Formula	Space group	System	Functional	Volume [Å^3/atom]	experiment
In4BiSb3	P-43m, no. 215	-	r²SCAN	36	-
CsNaLa2O4	P-6m2, no. 187	-	r²SCAN	19	-
ZnYSn2	P4/mmm	-	r²SCAN	23	-
CsK2AsO4	I-42m	at 10 GPa	GGA-PBEsol	16	-
Cs2AgCuTe2	Amm2, no. 38	-	MACE-MPA-0 (machine-learned potential)	37	-
TiBiSe2	P-6m2, no. 187	-	DFT-LDA	23	-
LiYS2	P4/mmm, no. 123	-	vdW-DF3-opt1	20	-
Sr2Sn4SbAs3	Cm, no. 8	-	PET-OMAD-S (machine-learned potential)	28	-
Sr2SiO4 (strontium orthosilicate)	I4/mmm, no. 139	-	HSE	12	-
MgCdZn2S4	R3m, no. 160	-2.4% uniaxial strain along [11-20]	r²SCAN	22	-
YSc3In2N6	P3m1, no. 156	+1.5% biaxial strain in the (10-10) plane	HSE	12	-
anosovite-type tantalum(V) nitride	-	+0.75% biaxial strain in the (010) plane	GGA-PBEsol	13	unstrained Ta3N5 (Cmcm): volume 12.73 Å³/atom (diffraction)
FeNiCu2	P4mm, no. 99	-	r2SCAN+rVV10	11	-
Ba3In2As2P2	C2, no. 5	-	r²SCAN	32	-
YIr3B2	P6/mmm, no. 191	-	r2SCAN+SOC	13	YIr3B2 (C2/m): volume 13.18 Å³/atom (diffraction)
V2GeN	P6_3/mmc, no. 194	-	GGA-PBEsol	11	-